PBE gives LaLuAl<sub>2</sub>O<sub>6</sub> (space group P-3m1) (remark: doubtful) a theoretical band-gap energy of 3.2 eV.
HSE06 predicts that BiCuSeO (space group P4/nmm) has a theoretical band-gap energy of 1.2 eV. Measurements on it find a band gap of 0.82 eV (powder, infrared diffuse reflectance).
SCAN predicts that GaAlO<sub>3</sub> (space group R3c) (under uniaxial strain of -1% in the [0001] direction) has a theoretical band-gap energy of 4.3 eV. Experiment gives GaAlO3 (alloy, R-3c) a band gap of 6.45 eV (film, XPS energy-loss onset).
PBE gives Ni (space group Fm-3m) (+1.5% biaxial strain in the (001) plane, other dimensions held) a theoretical band-gap energy of 0.0 eV. As measured, unstrained Ni (Fm-3m) has a band gap of 0 eV (a metal, no gap).
PBE predicts that PdPt2Te3 (space group Cmc21) has a theoretical band-gap energy of 0.0 eV.
HSE06@PBE gives W<sub>2</sub>MoO<sub>9</sub> (space group P-3m1) ((0001) in-plane biaxial strain of +0.75%) a theoretical band-gap energy of 1.9 eV.
GW (G0W0 from PBEsol) predicts that ordered Zr<sub>0.5</sub>Hf<sub>0.5</sub>S<sub>2</sub> (space group P-4m2) has a theoretical band-gap energy of 1.3 eV.
mBJ gives In<sub>2</sub>GaAlO<sub>6</sub> (space group P-6m2) a theoretical band-gap energy of 3.9 eV.
PBE0 gives YAlN<sub>2</sub> (space group P3m1) a theoretical band-gap energy of 3.6 eV.
LDA predicts that ordered Ge<sub>0.125</sub>Si<sub>0.875</sub> (space group Cm) (P = 1 GPa) has a theoretical band-gap energy of 0.5 eV.
PBEsol gives ScMn<sub>2</sub>Sb<sub>2</sub> (space group P-3m1) ((0001) in-plane biaxial strain of +2.4%) a theoretical band-gap energy of 0.0 eV.
optB88-vdW predicts that TiMo2NbO8 (space group Immm) has a theoretical band-gap energy of 0.0 eV.
HSE06 gives InGaAs2 (space group P3m1) a theoretical band-gap energy of 0.5 eV. Measurements on Ga0.5In0.5As (alloy) find a band gap of 0.8 eV (polycrystal, 100 K, direct, n = 5e16 to 2.5e18 cm-3, photoconductivity).
HSE06 predicts that LiAg<sub>2</sub>SbI<sub>6</sub> (space group P4/m) has a theoretical band-gap energy of 0.4 eV.
PBEsol predicts that Fe<sub>3</sub>Sn (space group P6<sub>3</sub>/mmc) (in the ferromagnetic phase) has a theoretical band-gap energy of 0.0 eV.
PBE gives a free-standing 2D crystal of HfSTe (fixed ReSTe cell) a theoretical band-gap energy of 0.0 eV.
HSE06@PBE gives 2H-gallium phosphide ((0001) in-plane biaxial strain of -1.5%) a theoretical band-gap energy of 2.1 eV. Experimentally, GaP (P63mc) has a band gap of 2.19 eV (nanostructure, film, 10 K, photoluminescence excitation).
HSE06@PBE predicts that NaCl-type lithium iodide has a theoretical band-gap energy of 5.2 eV. Experimentally, LiI (Fm-3m) has a band gap of 6.1 eV (rock salt, mostly low-temperature values).
PBE+D3(BJ) predicts that HgBiO<sub>2</sub> (space group P4mm) has a theoretical band-gap energy of 0.0 eV.
PBE gives Ga4P2AsSb (space group R3m) (on the lattice of In4P2AsSb) a theoretical band-gap energy of 0.0 eV.
HSE06@PBE gives Zn<sub>3</sub>As<sub>2</sub>S<sub>2</sub>Cl<sub>8</sub> (space group C2/m) a theoretical band-gap energy of 3.5 eV.
WC gives MgScGaO4 (space group R3m) (+1.6% biaxial strain in the (0001) plane) a theoretical band-gap energy of 3.1 eV.
r2SCAN+rVV10 predicts that HfPtSi<sub>2</sub> (space group Pmn2<sub>1</sub>) has a theoretical band-gap energy of 0.0 eV.
HSE03 gives Na<sub>2</sub>AuInP<sub>2</sub> (space group P-4m2) a theoretical band-gap energy of 0.0 eV.
PBEsol predicts that MnPd2 (space group Pnma) has a theoretical band-gap energy of 0.0 eV.
r2SCAN predicts that Ga<sub>2</sub>Al<sub>4</sub>N<sub>3</sub>Sb<sub>3</sub> (space group P3m1) (P = 1 GPa) has a theoretical band-gap energy of 0.0 eV.
HSE06@PBE predicts that hafnium silicate (space group Pmmm) (P = 5 GPa) has a theoretical band-gap energy of 3.9 eV. Experimentally, HfSiO4 (amorphous) at ambient pressure has a band gap of 6.0 eV.
HSEsol gives In<sub>2</sub>ScBN<sub>4</sub> (space group Cm) a theoretical band-gap energy of 1.5 eV.
LDA+SOC predicts that rock-salt TiC (space group Fm-3m) has a theoretical band-gap energy of 0.0 eV.
PBE0@PBE predicts that a sheet of W2Se3Te (+0.75% uniaxial strain in its plane, at right angles to a shortest lattice vector) has a theoretical band-gap energy of 2.5 eV.
PBEsol gives CoNi4Si10 (space group Immm) (+1.2% biaxial strain in the (001) plane) a theoretical band-gap energy of 0.0 eV.
PW91 predicts that a free-standing 2D crystal of HfVTe<sub>4</sub> has a theoretical band-gap energy of 0.0 eV.